DFT results

Q: What does PBEsol give for BaSrTi2O6 (Amm2) (at 4 GPa)?
A: The cell length a is 7.806 Å, the lattice constant b is 5.529 Å, the unit-cell parameter c is 5.531 Å, the density is 5.796 g/cc, the mean NN distance is 2.083 Å and the shortest bond length from Sr to its first coordination sphere is 2.700 Å.

Task: estimate the PBEsol result for trigonal FeCu5Se6 (P3m1) (-3% biaxial strain in the (0001) plane).
Answer: theoretical E_gap 0.00 eV

Task: estimate the LDA result for diamond-cubic Si (at 1.5 GPa).
Answer: volume per atom 19.4 A^3/atom
Measurements on Si (Fd-3m) at ambient pressure find a volume of 20.02 Å³/atom (298 K, diffraction).

Task: estimate the r2SCAN result for B3P2As (I-4m2) (+1% uniaxial strain along [100]) (remark: without LO-TO splitting).
Answer: ω_max(Γ) 787 cm-1

Q: What does PW91 give for β-Ti?
A: The DOS near EF (about ±0.2 eV) is 2.159 states/eV per atom and the average band velocity magnitude at EF is 3.138 10⁵ m/s.

Task: estimate the LAK result for orthorhombic AuNiY2Mg (Cmmm).
Answer: DOS near EF (about ±0.2 eV) 0.675 states/eV per atom

Q: What does PBE give for cubic InSc3N4 (P-43m) (remark: doubtful)?
A: The orientationally averaged effective hole mass (harmonic average) is 3.530 m0.

Q: What does PBEsol give for rhombohedral MoW (R-3m) (at 6 GPa)?
A: The DOS near EF (about ±0.2 eV) is 0.749 states/eV per atom and the average band velocity magnitude at EF is 6.929 10⁵ m/s.

Task: estimate the r²SCAN+rVV10 result for monoclinic ZrSi3C4 (Pm) (at 3 GPa).
Answer: DOS near EF (about ±0.2 eV) 0.222 states/eV per atom

Q: What does PET-OMat-S (machine-learned potential) give for a sheet of BiSbS3?
A: The wavenumber of the lowest-lying optical phonon at the Brillouin zone centre (negative if imaginary) is 41.79 cm-1.

Task: estimate the PBEsol result for MoSi2-type AlAu2 (at 12 GPa).
Answer: volume per atom 15.1 A^3/atom

Q: What does PBEsol give for rhombohedral AlScGaInO6 (R3) (+0.5% uniaxial strain along [0001]) (remark: doubtful)?
A: The orientationally averaged effective hole mass (harmonic average) is 2.646 m0.

Q: What does LDA give for hexagonal Cu2PBr (P-6m2) (remark: doubtful: it includes the strain energy of another functional's geometry)?
A: The ΔEf is 0.11 eV per atom.

Task: estimate the PET-MAD-S 1.6 (machine-learned potential) result for orthorhombic Hf4CN3 (Cmmm) (-0.5% biaxial strain in the (001) plane).
Answer: volume per atom 11.8 A^3/atom

Q: What does EAM (force field) give for cubic AlCo2Mo (Fm-3m) (+1.5% uniaxial strain along [001])?
A: The total energy per atom referenced to zero strain is 0.264 meV/atom and the axial stress under uniaxial loading (tensile positive) is 0.385 GPa.

Q: What does HSE06 give for pretulite (ScPO4)?
A: The theoretical direct band gap is 7.065 eV.